First-principles data

compound  symmetry  experimental value  theory  volume [A^3/atom]
MgTl2SiTe2Se2  #5  -  r²SCAN  30.1
Sr2Mg5Ag5  #47  -  WC  23.0
MnV5Co8Ga2  Amm2  -  r²SCAN  11.8
HfZrIrW3  R3m  -  MACE-MPA-0 (machine-learned potential)  18.0
full-Heusler HfNi2Sn  -  volume 15.19 Å³/atom (diffraction)  HSE  15.1
TaNb2VS10  Pm  -  r2SCAN+D3(BJ)+SOC  26.9
Sc2CuAgO4  #12  -  r²SCAN  13.3
In3AlGaP5  C2221  -  SevenNet-0 (machine-learned potential)  24.0
LiIn2BiS2  #119  -  GGA-PBEsol  26.6
Ir2Ni12CuAg  #65  -  GGA-PBEsol  11.4
Cs3CrF6  Fm-3m  -  r²SCAN  20.9
Sn2Se3Te  Pmn21  -  BEEF-vdW  30.5
La5YP2As4  C2/m  -  PET-OMat-S (machine-learned potential)  28.2
Rh5Pt3  #123  -  PET-OMAD-S (machine-learned potential)  14.0
NpO  #225  -  LDA+U  14.2
Sn5SSe4  #12  -  GGA-PBEsol  25.8
InGa3P3As  #6  -  MS2  22.4
AlNbO4  #15  -  MACE-MPA-0 (machine-learned potential)  9.9
Mn4Ga4Al3In  #44  -  MACE-MPA-0 (machine-learned potential)  17.1
Y4InS3  #139  -  LDA  21.7
Li2CuPS4  #39  -  r²SCAN  18.5
BaRu2Ge2  #70  -  r²SCAN  21.6
Mg3ZnO4  #6  -  SevenNet-0 (machine-learned potential)  12.3
KTaO3  #148  KTaO3 (Pm-3m): volume 12.69 Å³/atom (298 K, diffraction)  r²SCAN  15.2